Computed values

ThCr2Si2-type BaFe2As2, -1.2% (001) biaxial strain | DFT (PBEsol) | volume: 18.9 Å³/atom [lab value: unstrained BaFe2As2 (I4/mmm): volume 20.43 Å³/atom (293 K, diffraction)]
Cu2Sc3GaO8 (R-3m), -3% (11-20) biaxial strain | DFT (PBE) (remark: doubtful) | energy relative to the unstrained cell: 12.58 meV/atom
SiGe (R3) | DFT (PBE) | volume: 19.8 Å³/atom
Rb5AgTe3 (P-62m) | DFT (r2SCAN) | formation energy: -0.95 eV/atom